Simulation summary

compound & symmetry & measured & theory & remark & result \\
\hline
NaCa$_2$SmS$_4$ & Cmmm, orthorhombic & - & DFT (r2SCAN) & - & cell volume per atom 23.3 Å3/atom \\
Th$_4$Ru$_3$ & I$\bar{4}$3d, cubic & - & DFT (r2SCAN) & - & cell volume per atom 24.5 Å3/atom \\
Fe$_3$Pd & Fm$\bar{3}$m, cubic & - & DFT (r2SCAN) & - & calculated bandgap 0.00 eV \\
Zr$_5$CN$_4$(10$\bar{1}$2) slab & P6$_3$/mmc, hexagonal & - & DFT (r2SCAN) & - & surface formation energy 2.17 J/m^2 \\
calcium monoaluminate & Pmmn, orthorhombic & - & DFT (r2SCAN) & - & net magnetic moment μ 0.00 μ_B/atom \\
K2InGaS4 & C2/c & - & hybrid DFT (HSE06) & - & calculated lowest direct bandgap 3.39 eV; calculated band gap including spin-orbit coupling 3.38 eV \\
half-Heusler HfRhSb & F$\bar{4}$3m, cubic & - & DFT (r2SCAN) & - & net magnetic moment μ 0.00 μ_B/atom \\
strontium sulphate(114) slab & I4$_1$/a, tetragonal & - & DFT (r2SCAN) & - & surface formation energy 0.60 J/m^2 \\
SnSbSe2I & P321 & - & hybrid DFT (HSE06) & - & calculated lowest direct bandgap 1.13 eV \\
Ni15Zn12Al2As2 & P2/m & - & DFT (r2SCAN) & - & cell volume per atom 12.0 Å3/atom \\
ZrPdAgAu & Pmn2$_1$, orthorhombic & - & DFT (r2SCAN) & - & net magnetic moment μ 0.00 μ_B/atom \\
Na2GeO3 & Cmc21 & volume = 13.78 Å³/atom (diffraction) & r2SCAN+rVV10 & - & cell volume per atom 13.6 Å3/atom \\
Ba2GeS4 & Pnma & volume = 26.92 Å³/atom (diffraction) & DFT (r2SCAN) & - & cell volume per atom 27.6 Å3/atom \\
Ta$_{14}$S$_{29}$ & P1, triclinic & - & r2SCAN+rVV10 & the magnetic order is undecided & maximum atomic magnetic moment μ$_{max}$ 0.30 μ_B; saturation magnetization 0.01 T; unsigned degree of spin polarisation at E$_F$ 4 %; energy of the lowest non-ferromagnetic order relative to the ferromagnetic state -6 meV per magnetic atom \\
YRh$_2$ & Fd$\bar{3}$m, cubic & - & DFT (r2SCAN) & - & density 9.28 g/cm³; formation energy with respect to competing phases -84 meV per atom; atomization energy per atom 5.77 eV per atom; electronic density of states at the Fermi level N(E$_F$) 0.48 per eV per atom \\
Sr$_4$GeTe$_2$ & Cc, monoclinic & - & r2SCAN+rVV10 & - & calculated bandgap 1.00 eV \\